Simulation summary

At the DFT-PBEsol level, trigonal Cu-Au-In compound CuAu₂In₃ (P3m1) shows a lattice constant a of 3.428 Å, a lattice constant c of 12.03 Å, a density of 10.88 g/cm³ and a mean distance to the nearest neighbour of 2.717 Å.
According to DFT-PBEsol, tetragonal Ba-Hf-Al compound Ba₃Hf₃Al₂ (P4̄m2) (under 1.5 GPa pressure) has a lattice constant a of 4.811 Å, a lattice constant c of 9.245 Å, a density of 7.770 g/cm³, a mean distance to the nearest neighbour of 3.198 Å, a shortest distance from Hf to its first shell of neighbours of 3.060 Å and a longest distance from Hf to its first shell of neighbours of 3.402 Å.
According to DFT-PBE, tetragonal Nd₂SbO₂ (I4/mmm) (+2% (110) biaxial strain) (remark: doubtful: the cell may not be fully relaxed) has a lattice constant a of 3.984 Å, a density of 6.622 g/cm³, a mean distance to the nearest neighbour of 2.574 Å, a shortest distance from Nd to its first shell of neighbours of 2.314 Å, a longest distance from Nd to its first shell of neighbours of 2.314 Å and a strain normal to the (110) plane of -1.131 %. In the lab, unstrained Nd2SbO2 (I4/mmm) shows a = 3.965 Å (single crystal, 293 K, single-crystal X-ray diffraction).
According to DFT-PBEsol, Cd3ZnSe4 (Pm) (at 2 GPa) has a lattice constant a of 6.845 Å, a lattice constant b of 4.159 Å, a lattice constant c of 7.248 Å, a density of 5.782 g/cm³, a mean distance to the nearest neighbour of 2.513 Å and a shortest distance from Zn to its first shell of neighbours of 2.424 Å.
According to DFT-PBEsol, tetragonal strontium magnesium tungsten oxide Sr₂MgWO₆ (I4/m) (+1.6% axial strain in the [001] direction) has a lattice constant a of 5.530 Å, a lattice constant c of 8.098 Å, a density of 6.430 g/cm³, a mean distance to the nearest neighbour of 2.072 Å, a shortest distance from O to its first shell of neighbours of 1.921 Å and a longest distance from O to its first shell of neighbours of 2.108 Å. Experimentally, unstrained Sr2MgWO6 (tetragonal perovskite, I4/m) has a = 5.588 Å (298 K).
According to DFT-PBE, beta-LiVAsO₅ (-0.75% axial strain in the [100] direction) has a lattice constant a of 7.631 Å, a lattice constant b of 6.539 Å, a lattice constant c of 7.579 Å, a density of 3.738 g/cm³, a mean distance to the nearest neighbour of 1.743 Å and a shortest distance from Li to its first shell of neighbours of 2.046 Å. Experimentally, LiVAsO5 (Pnma) has a = 7.592, b = 6.471, c = 7.422 Å (diffraction, on the paper's own axes).
At the DFT-PBEsol level, rhombohedral ordered Sn₀.₁Si₀.₄Ge₀.₅ (R3m) (+2% (0001) biaxial strain) shows a lattice constant a of 4.070 Å, a lattice constant c of 48.68 Å, a density of 4.238 g/cm³, a mean distance to the nearest neighbour of 2.423 Å, a shortest distance from Si to its first shell of neighbours of 2.384 Å and a longest distance from Si to its first shell of neighbours of 2.464 Å.
At the DFT-PBEsol level, monoclinic scandium indium nitride Sc₅InN₆ (C2/m) shows a lattice constant a of 10.54 Å, a lattice constant b of 3.192 Å, a lattice constant c of 9.018 Å, a density of 5.130 g/cm³, a mean distance to the nearest neighbour of 2.218 Å and a β of the conventional cell of 115.3 °.
At the DFT-PBEsol level, Mn3O4 (Fdd2) (-2.4% uniaxial strain along [001]) shows a lattice constant a of 8.239 Å, a lattice constant b of 9.353 Å, a lattice constant c of 7.792 Å, a density of 5.062 g/cm³, a mean distance to the nearest neighbour of 1.906 Å and a shortest distance from Mn to its first shell of neighbours of 1.886 Å. Measurements on unstrained Mn3O4 (hausmannite, I41/amd) find a density of 4.9 g/cm³.
According to DFT-r2SCAN, Ni3Pb2S2 (R-3m) has a lattice constant a of 5.627 Å, a lattice constant c of 13.61 Å, a density of 8.736 g/cm³, a mean distance to the nearest neighbour of 2.348 Å, a shortest distance from S to its first shell of neighbours of 2.167 Å and a longest distance from S to its first shell of neighbours of 2.167 Å. Measurements on it find a = 5.576, c = 13.658 Å (β, shandite, 298 K, natural specimen, X-ray diffraction) and a density of 8.87 g/cm³ (shandite, calculated from X-ray cell).
According to PBE+U, monoclinic rubidium vanadium chromium fluoride Rb₂VCrF₈ (P2/c) has a lattice constant a of 7.689 Å, a lattice constant b of 6.528 Å, a lattice constant c of 10.88 Å and a β of the conventional cell of 135.0 °.
According to DFT-PBE, thortveitite-type Y₂Si₂O₇ (-1.6% (100) biaxial strain) has a lattice constant a of 6.985 Å, a lattice constant b of 8.918 Å, a lattice constant c of 4.705 Å, a density of 3.995 g/cm³, a mean distance to the nearest neighbour of 1.749 Å and a shortest distance from Y to its first shell of neighbours of 2.246 Å. When Y2Si2O7 (C2/m) is measured, a = 6.875, b = 8.97, c = 4.721 Å (powder diffraction, on the paper's own axes). When unstrained Y2Si2O7 (β, C2/m) is measured, the density is 4.02 g/cm³ (theoretical (X-ray) density).
According to DFT-PBE, tetragonal ordered GeS₀.₂Te₀.₈ (I4/mmm) (under 1.5 GPa pressure) has a lattice constant a of 4.150 Å, a lattice constant c of 29.21 Å, a density of 5.979 g/cm³, a mean distance to the nearest neighbour of 2.832 Å and a mean distance from the Ge site to its 6 nearest neighbours of 2.933 Å.
According to DFT-PBEsol, monoclinic lithium titanium vanadium oxide LiTiV₂O₆ (Cm) (-0.8% (100) biaxial strain) has a lattice constant a of 12.44 Å, a lattice constant b of 2.910 Å, a lattice constant c of 5.804 Å, a density of 4.108 g/cm³, a mean distance to the nearest neighbour of 1.935 Å and a shortest distance from Ti to its first shell of neighbours of 1.879 Å.
At the DFT-PBE level, Ru2IrNiSi8 (R3m) (at 15 GPa) shows a lattice constant a of 3.742 Å, a lattice constant c of 40.72 Å, a density of 6.837 g/cm³, a mean distance to the nearest neighbour of 2.352 Å, a shortest distance from Ir to its first shell of neighbours of 2.370 Å and a longest distance from Ir to its first shell of neighbours of 2.485 Å.
At the DFT-PBE level, trigonal Hg₃SeTe₂ (P3̄m1) (under 1 GPa pressure) shows a lattice constant a of 4.234 Å, a lattice constant c of 10.42 Å, a density of 9.607 g/cm³, a mean distance to the nearest neighbour of 2.975 Å and a mean distance from the Hg site to its 6 nearest neighbours of 3.000 Å.
According to DFT-PBE, trigonal Hf₂ZrCN₂ (P3m1) has a lattice constant a of 3.253 Å, a lattice constant c of 7.961 Å, a density of 11.12 g/cm³ and a mean distance to the nearest neighbour of 2.266 Å.
According to DFT-r2SCAN, rock-salt NaF has a lattice constant a of 4.582 Å, a density of 2.899 g/cm³, a mean distance to the nearest neighbour of 2.291 Å, a shortest distance from Na to its first shell of neighbours of 2.291 Å and a longest distance from Na to its first shell of neighbours of 2.291 Å. Experiment gives it a = 4.629 Å (rock salt) and a density of 2.79 g/cm³ (293 K).
According to DFT-PBEsol, rutile SnO2 (P42/mnm) (-1.6% biaxial strain in the (001) plane) has a lattice constant a of 4.697 Å, a lattice constant c of 3.256 Å, a density of 6.969 g/cm³, a mean distance to the nearest neighbour of 2.036 Å, a shortest distance from Sn to its first shell of neighbours of 2.036 Å and a longest distance from Sn to its first shell of neighbours of 2.074 Å. Measurements on unstrained SnO2 (cassiterite, P42/mnm) find a density of 6.993 g/cm³. Measurements on unstrained SnO2 (tetragonal, P42/mnm) find a = 4.738, c = 3.187 Å.
At the rev-vdW-DF2 level, Ge4SSe3 (Pm) (-1% uniaxial strain along [001]) shows a lattice constant a of 4.390 Å, a lattice constant b of 3.836 Å, a lattice constant c of 10.77 Å, a density of 5.122 g/cm³, a mean distance to the nearest neighbour of 2.541 Å and a shortest distance from Se to its first shell of neighbours of 2.584 Å.
At the DFT-PBEsol level, trigonal zinc sulfide ZnS (P3m1) (-1% (0001) biaxial strain) shows a lattice constant a of 3.750 Å, a lattice constant c of 43.64 Å, a density of 4.263 g/cm³, a mean distance to the nearest neighbour of 2.308 Å, a shortest distance from Zn to its first shell of neighbours of 2.308 Å and a longest distance from Zn to its first shell of neighbours of 2.320 Å. Measurements on unstrained ZnS (phase not stated) find a density of 3980 kg/m³ (298 K).
According to DFT-PBE, NaCoO2 (Pmmn) has a lattice constant a of 2.846 Å, a lattice constant b of 4.819 Å, a lattice constant c of 6.231 Å, a density of 4.427 g/cm³, a mean distance to the nearest neighbour of 1.996 Å and a shortest distance from Co to its first shell of neighbours of 1.883 Å.
At the DFT-PBE level, alpha-Ga₂O₃ (R3̄c) shows a lattice constant a of 5.066 Å, a lattice constant c of 13.64 Å, a density of 6.159 g/cm³, a mean distance to the nearest neighbour of 1.955 Å, a shortest distance from Ga to its first shell of neighbours of 1.955 Å and a longest distance from Ga to its first shell of neighbours of 2.108 Å. In the lab, it shows a = 4.979, c = 13.429 Å (α (corundum type), 297 K, X-ray diffraction) and a density of 6.46 g/cm³ (α).
At the rev-vdW-DF2 level, tetragonal zinc lead oxide ZnPbO₂ (P4mm) (-0.8% axial strain in the [110] direction) shows a lattice constant a of 3.995 Å, a lattice constant c of 4.102 Å, a density of 7.726 g/cm³, a mean distance to the nearest neighbour of 2.113 Å, a shortest distance from Pb to its first shell of neighbours of 2.369 Å and a longest distance from Pb to its first shell of neighbours of 2.369 Å.